Computed values

| crystal | symmetry | method | mean atomic volume [Å3/atom] | expt. |
|---|---|---|---|---|
| Ca2MgTl3 | P-3m1 | DFT (PBEsol) | 26.3 | - |
| CdLa$_8$Ba$_3$Se$_{16}$ | P-4, tetragonal | r2SCAN+rVV10 | 27.8 | - |
| Ga$_4$K | I4/mmm, tetragonal | DFT (r2SCAN) | 21.4 | - |
| B82 InNi$_2$ | - | DFT (r2SCAN) | 13.6 | volume = 13.56 Å³/atom (diffraction) |
| PbCdKCs | P2$_1$/m, monoclinic | DFT (r2SCAN) | 43.2 | - |
| BiTlAu$_2$ | P-6m2, hexagonal | DFT (PBE) | 26.0 | - |
| AsTeI | P3m1, trigonal | rev-vdW-DF2 | 31.7 | - |
| TlSc$_2$N | P6$_3$/mmc, hexagonal | DFT (r2SCAN) | 17.3 | - |
| CaS$_2$C$_2$N$_2$ | P4$_2$/nmc, tetragonal | r2SCAN+rVV10 | 18.1 | CaS2C2N2 (C2/c): volume = 17.37 Å³/atom (diffraction) |
| YbBa$_3$B$_8$S$_{16}$ | P422, tetragonal | DFT (r2SCAN) | 20.6 | - |
| IrLaAs | I4$_1$md, tetragonal | DFT (r2SCAN) | 22.2 | - |
| NaZr2AsTe2 | R-3m | r2SCAN+rVV10 | 24.9 | - |